DFT results

## Y2C3N6 (C2/m, monoclinic), Be replacing C (site 2 of 2), 1/9 substitution
HSE06 results
remark: doubtful: the run may have ended in a false, metastable or unconverged electronic or spin state
computed widest DOS gap near the Fermi level E_F: 1.705 eV
computed highest occupied to lowest unoccupied eigenvalue gap: 1.705 eV
total spin magnetic moment of the cell: 2 μB
max. atomic spin moment m_s: 0.659 μB

## Cd2GeAs4 (Pnma, orthorhombic), Pb replacing Ge, 1/4 substitution
r²SCAN+rVV10 results
computed widest DOS gap near the Fermi level E_F: 0.338 eV
computed highest occupied to lowest unoccupied eigenvalue gap: 0.338 eV

## ordered In0.5Al0.5P0.5As0.5 (P-4m2, tetragonal), Ge replacing P, 1/8 substitution
HSE06 results
computed widest DOS gap near the Fermi level E_F: 1.385 eV
computed highest occupied to lowest unoccupied eigenvalue gap: 0.000 eV

## PbK2SeTe (P-1, triclinic), Au replacing Pb, 1/6 substitution
r²SCAN+rVV10 results
computed widest DOS gap near the Fermi level E_F: 1.168 eV
computed highest occupied to lowest unoccupied eigenvalue gap: 0.257 eV

## α-zinc orthovanadate, C replacing Zn (site 2 of 2), 1/6 substitution
PBEsol0 results
remark: doubtful
computed widest DOS gap near the Fermi level E_F: 2.902 eV
measured: undoped Zn3V2O8 (Cmce): band gap = 2.96 eV (powder, UV-vis absorption edge with integrating sphere)

## tetradymite-type Sb2SeTe2 (R-3m, rhombohedral), P replacing Sb, 1/14 substitution
HISS results
computed widest DOS gap near the Fermi level E_F: 0.606 eV
computed highest occupied to lowest unoccupied eigenvalue gap: 0.606 eV
measured: undoped Sb2SeTe2 (R-3m): band gap = 0.34 eV (296 K, optical transmission)

## ordered W0.2Mo0.8S0.8Se1.2, two-dimensional structure
HSE06 results
computed widest DOS gap near the Fermi level E_F: 1.972 eV
computed highest occupied to lowest unoccupied eigenvalue gap: 1.972 eV

## K2SCl6 (C2/m, monoclinic), Bi replacing S, 1/4 substitution
CAM-B3LYP results
remark: doubtful
computed widest DOS gap near the Fermi level E_F: 3.409 eV